SnSi3 (P3m1), neutral Sn vacancy (site 2 of 3), silicon-rich, 36 atoms/cell; r2SCAN; formation energy 3.4 eV
Cd2SnGeAs4 (I-42m); HISS; density of states within about 0.2 eV of the Fermi level 0.009 states/eV per atom
WMo2Pt (Amm2), Nb atom occupying a Mo lattice site (site 2 of 3), 1 out of 16; r2SCAN; density of states within about 0.4 eV of the Fermi level 0.798 states/eV per atom
Hf3NbAl2 (P-3m1); r2SCAN+D3(BJ); density of states within about 0.2 eV of the Fermi level 0.838 states/eV per atom
CsCl-type NpTe(1 1 0), film thickness 7.8 Å; HSEsol (remark: doubtful: this k-mesh is coarse for a metal); work function 2.9 eV
V2Co2Zn (P4/mbm); PBEsol; volume 12 Å³ per atom
Ti3Pd3SiGe2 (P-62m); PET-MAD-S 1.6 (machine-learned potential); elastic Debye temperature 417.7 K
Nb5IrRh4 (P4/mmm), (101) surface, 8.4 Å film; HISS (remark: doubtful); density of states within about 0.2 eV of the Fermi level 0.561 states/eV per atom
Y8GaAl2 (P-1); r2SCAN; lattice constant a 5.048 Å; lattice constant b 6.720 Å; lattice constant c 9.764 Å
HfCuSi2 (P4/nmm); r2SCAN; volume 15 Å³ per atom
Ni5GaBi (P4/mmm), Sn substituting for Bi, 1 in 4; HSE06; substitution energy -0.5 eV
NbAu (P4/mmm); PET-OMat-S (machine-learned potential) (remark: without LO-TO splitting); highest zone-center phonon 176 cm⁻¹
GdPS (Pnma); PBEsol; lattice constant a 5.348 Å; lattice constant b 5.307 Å; lattice constant c 16.56 Å; vs observed: a = 5.408, b = 5.362, c = 16.742 Å (diffraction, on the paper's own axes)
Y8C3N (R-3m), Hf atom occupying an Y lattice site (next to 2 C and 1 N), 3.12% Hf doping; HSE06; density of states within about 0.4 eV of the Fermi level 0.496 states/eV per atom
BeZn3Se4 (I-42m), B atom occupying a Be lattice site, 1 out of 4; r2SCAN; lattice constant a 5.573 Å; lattice constant c 10.92 Å; mean distance from the doped site to its 4 nearest neighbours 2.132 Å; change in volume per atom -0.270 %
Pb2MoO5 (C2/m), H substituting for O (site 3 of 4), 1 in 20; PBEsol (remark: doubtful: two programs disagree under PBEsol); largest spin moment on one atom 0.304 μB
CaBi2O6 (P-31m); PBEsol; volume 15 Å³ per atom
Nb2TiSiC4 (P3m1), Bi atom occupying a Nb lattice site (site 2 of 2), 1 out of 8; PBEsol; density of states within about 0.4 eV of the Fermi level 0.404 states/eV per atom
Sr4Pb4SiGe3 (Pm); MACE-MPA-0 (machine-learned potential); volume 30 Å³ per atom
In3GaAl2As6 (Cm); HSE06; mean distance from As to its 4 nearest neighbours 2.549 Å
CuTi4InSe8 (I-4m2), neutral Se vacancy (next to 1 Cu and 3 Ti), 28-atom host supercell; BLYP; density of states within about 0.4 eV of the Fermi level 0.567 states/eV per atom; spin polarisation near the Fermi level 48.82 %; net spin moment of the cell 6.712 μB; largest spin moment on one atom 0.871 μB
Li2NbF6 (P-31m); r2SCAN; calculated band gap 0.0 eV
Zr4SnPN2 (P-6m2); PBEsol; density of states within about 0.4 eV of the Fermi level 0.381 states/eV per atom
Ni2CuAl4 (R3m), neutral Ni vacancy (next to 6 Al and 6 Ni), 28-atom supercell, elemental reference states; HSE06 (remark: doubtful: it includes the strain energy of another functional's geometry); formation energy 1.7 eV